1. trigonal Pt2Al3 (P-3m1, trigonal), [0001] axis strained by +1%, remaining dimensions unchanged: DFT (PBE) density of states within about 0.2 eV of the Fermi level 0.176 states/eV per atom, energy relative to the unstrained cell 1.550 meV/atom, uniaxial stress, positive in tension 3.010 GPa
2. NaCl-type LaS, (001) in-plane biaxial strain of -1%: DFT (PBEsol) density of states within about 0.2 eV of the Fermi level 0.545 states/eV per atom, mean Fermi velocity 7.182 10⁵ m/s, Drude plasma energy (mean over directions) 5.938 eV, Drude plasma energy (in the basal plane) 5.978 eV, Drude plasma energy (along c) 5.857 eV, resistivity times mean free path, ρλ (mean over directions) 10.82 10⁻¹⁶ Ω m²
3. Co2ScSi2 (I4/mmm): SCAN density of states within about 0.2 eV of the Fermi level 0.389 states/eV per atom
4. cubic Cu (Fm-3m, cubic), 16 GPa: DFT (PBEsol) density of states within about 0.2 eV of the Fermi level 0.284 states/eV per atom, mean Fermi velocity 11.12 10⁵ m/s, Drude plasma energy (mean over directions) 9.425 eV, resistivity times mean free path, ρλ (mean over directions) 6.187 10⁻¹⁶ Ω m²; vs measured: Cu (Fm-3m) at ambient pressure: plasma energy 8.88 eV (Drude fit to measured dielectric function)
5. θ-TaN, uniaxial strain ε = +3% along [0001]: r2SCAN meta-GGA density of states within about 0.2 eV of the Fermi level 0.027 states/eV per atom, energy relative to the unstrained cell 23.31 meV/atom, uniaxial stress, positive in tension 22.75 GPa
6. cubic LuN2 (Fm-3m, cubic): AM05 density of states within about 0.2 eV of the Fermi level 1.213 states/eV per atom, mean Fermi velocity 3.590 10⁵ m/s
7. tetragonal Nb4CN3 (P4/mmm, tetragonal): WC density of states within about 0.2 eV of the Fermi level 0.447 states/eV per atom
8. Al (Fm-3m), +1% biaxial strain in the (110) plane, other dimensions held: DFT (PBEsol) density of states within about 0.2 eV of the Fermi level 0.411 states/eV per atom, mean Fermi velocity 14.38 10⁵ m/s, Drude plasma energy (mean over directions) 12.40 eV, resistivity times mean free path, ρλ (mean over directions) 5.072 10⁻¹⁶ Ω m², energy relative to the unstrained cell 1.723 meV/atom, mean in-plane stress, positive in tension 1.724 GPa; vs measured: unstrained Al (Fm-3m): plasma energy 14.98 eV, product of resistivity and mean free path 7.6 10⁻¹⁶ Ω m² (single crystal, by Fuchs' model, residual resistivity against thickness)
9. tetragonal Ti3NbN4 (P4/mmm, tetragonal): PW91 density of states within about 0.2 eV of the Fermi level 0.425 states/eV per atom
10. cubic ScPt (Pm-3m, cubic), lattice parameters set to ScCu values: rVV10 density of states within about 0.2 eV of the Fermi level 0.648 states/eV per atom, Drude plasma energy (mean over directions) 7.256 eV, resistivity times mean free path, ρλ (mean over directions) 7.105 10⁻¹⁶ Ω m²
11. SnCu2Sb (P-6m2): vdW-DF-cx density of states within about 0.2 eV of the Fermi level 0.390 states/eV per atom, mean Fermi velocity 8.393 10⁵ m/s
12. TiWAlC (P-6m2), on the lattice of HfWAlC: DFT (PBEsol) density of states within about 0.2 eV of the Fermi level 0.516 states/eV per atom
13. hexagonal TiMoCo6 (P-6m2, hexagonal): r2SCAN meta-GGA density of states within about 0.2 eV of the Fermi level 0.789 states/eV per atom, shear modulus (Hill average) 139.6 GPa, Young's modulus (Hill average) 356.2 GPa, elastic constant C11 459.6 GPa, elastic constant C12 182.7 GPa, elastic constant C13 146.2 GPa
14. L12 Au3Cu: r2SCAN meta-GGA (remark: doubtful) density of states within about 0.2 eV of the Fermi level 0.244 states/eV per atom
15. blue gold (AuIn2): DFT (PBEsol) density of states within about 0.2 eV of the Fermi level 0.340 states/eV per atom, mean Fermi velocity 11.67 10⁵ m/s, shear modulus (Hill average) 21.70 GPa, Young's modulus (Hill average) 58.98 GPa, elastic constant C11 94.13 GPa, elastic constant C12 57.49 GPa
16. trigonal Mo2ZrCN2 (P3m1, trigonal): r2SCAN meta-GGA density of states within about 0.2 eV of the Fermi level 0.480 states/eV per atom, Drude plasma energy (mean over directions) 4.909 eV, Drude plasma energy (in the basal plane) 5.650 eV, Drude plasma energy (along c) 2.908 eV, resistivity times mean free path, ρλ (mean over directions) 9.935 10⁻¹⁶ Ω m², resistivity times mean free path, ρλ (in the basal plane) 7.657 10⁻¹⁶ Ω m²